Calculated properties

Crystal	Symmetry	Case	experiment	Functional	Remark	Result
CaF2-type chromium dioxide	-	-	CrO2 (P42/mnm): density = 4.8 g/cm³ (powder)	DFT-PBEsol	-	calculated density 5.528 g/cm^3; nearest-neighbor distance averaged over all atoms 2.016 Å; unit cell dimension a 4.656 Å; smallest separation between any chromium atom and another atom 2.016 Å
L12 FeNi3	Pm-3m, No. 221	-	volume = 11.14 Å³/atom (diffraction)	DFT (LDA)	-	cell volume per atom 10.2 A^3/atom
hcp Co	P63/mmc	at 6 GPa	Co (P63/mmc) at ambient pressure: band gap = 0 eV (a metal, no gap)	DFT-PBEsol	-	calculated VBM–CBM gap 0.00 eV
InAlTe3	P63/mmc	-	-	r²SCAN+rVV10	doubtful	DOS within ~0.2 eV of EF 0.068 states/eV per atom
cubic AlB3P4	P-43m, No. 215	+1.5% uniaxial strain along [111]	-	PET-MAD-S 1.6 (machine-learned potential)	-	cell volume per atom 13.9 A^3/atom
rock salt scandium nitride	Fm-3m, No. 225	-3% biaxial strain in the (001) plane	ScN (Fm-3m): highest zone-centre phonon = 340.7 cm⁻¹ (film, spectroscopic ellipsometry)	DFT-PBEsol	without LO-TO splitting	ω_max(Γ) 401 cm^-1
Ga3TeSeS	-	sheet, +3% biaxial strain in its plane	-	DFT-r2SCAN	-	hole conductivity effective mass (directional harmonic mean) 2.331 mₑ; strain-induced change in total energy 15.36 meV/atom; average in-plane stress (tensile positive) 2.535 N/m
hexagonal NaLiBa6N2	P-6m2, No. 187	+3% biaxial strain in the (0001) plane, other dimensions held	-	DFT-PBEsol	-	nearest-neighbor distance averaged over all atoms 3.025 Å; shortest Na nearest-neighbour distance 4.266 Å; longest Na bond length in the first coordination shell 4.426 Å